First-principles data

Q: What does MACE-MPA-0 (machine-learned potential) give for KLiH2Te2 (Pm)?
A: The E_f is -0.50 eV atom⁻¹.

In experiments on CsPbI3 (Pnma), the volume is 44.51 Å³/atom (295 K, diffraction).
Q: What does PBEsol+D3(BJ) give for CsPbI3 (cesium lead iodide) (Pm-3m, cubic)?
A: The atomic volume is 46.3 Å³/atom.

Q: What does r²SCAN give for ZrHfBa2O6 (P4/mmm, tetragonal) (with the lattice vectors of Sr2HfZrO6)?
A: The calculated E_gap is 3.97 eV.

Task: estimate the PET-OMat-S (machine-learned potential) result for Al2GaIn3N6 (P3m1, trigonal) (+2.4% (11-20) biaxial strain).
Answer: energy relative to the unstrained structure 13.95 meV atom⁻¹ and mean biaxial stress (tension positive) 6.807 GPa

Task: estimate the GGA-PBEsol result for Mo2TaCN2 (Cm, monoclinic) (-0.8% (100) biaxial strain).
Answer: atomic volume 10.1 Å³/atom

Q: What does revTPSS give for ordered In0.25Ga0.75Se (P3m1, trigonal)?
A: The calculated Eg (direct) is 0.712 eV.

Q: What does optB88-vdW give for Pd3FeZr2 (R-3m, rhombohedral)?
A: The atomic volume is 16.9 Å³/atom.

Q: What does LDA give for Cs2CuGaCl6 (P-3m1) (remark: doubtful)?
A: The orientationally averaged effective hole mass (harmonic average) is 6.668 m_0.

Task: estimate the GGA-PBE result for NaFeO2 (sodium ferrite) (C2/m, monoclinic) (+0.5% (100) biaxial strain) (remark: doubtful: the gap is so narrow that the bands may be crossed or inverted).
Answer: calculated E_gap 0.05 eV

Q: What does GGA-PBE give for Fe2PBi (P-6m2, hexagonal) (under an applied pressure of 5 GPa) (remark: doubtful)?
A: The cell length a is 3.258 Å, the lattice parameter c is 6.558 Å, the crystallographic density Dx is 9.685 g/cm3, the shortest Bi nearest-neighbour distance is 2.758 Å, the longest Bi–neighbour distance in the first coordination sphere is 2.758 Å and the volumetric strain is -4.384 %.

Task: estimate the LDA result for EuMg (Pm-3m, cubic) (uniaxial strain ∥ [001]: -3%).
Answer: calculated E_gap 0.00 eV

Q: What does GGA-PBEsol give for TlYTe2 (I4/mcm) (remark: doubtful)?
A: The orientationally averaged effective hole mass (harmonic average) is 0.259 m_0.

Task: estimate the r²SCAN result for Pb4SeSTe2 (P4/mmm, tetragonal).
Answer: cell length a 6.330 Å, lattice parameter c 6.334 Å, crystallographic density Dx 7.820 g/cm3 and mean nearest-neighbor separation 3.165 Å

Experimentally, In0.4Ga0.6P (alloy, F-43m) has a band gap of 1.85 eV (approximate; 30-35 nm film made by In ion implantation of GaP(111) and annealing).
Task: estimate the GGA-PBEsol result for ordered In0.4Ga0.6P (R3m, rhombohedral) (-2.25% biaxial strain parallel to (0001), zero out-of-plane strain).
Answer: calculated E_gap 0.99 eV

Experimentally, LuTaO4 (P2/c) has a volume of 11.92 Å³/atom (diffraction).
Task: estimate the GGA-PBE result for M-type lutetium tantalate (C2/c, monoclinic).
Answer: atomic volume 12.0 Å³/atom

Task: estimate the MACE-MPA-0+D3(BJ) (machine-learned potential) result for CdY2Se4 (P3m1, trigonal) (ordering with P3m1 symmetry, 50% of pairs unlike).
Answer: atomic volume 33.6 Å³/atom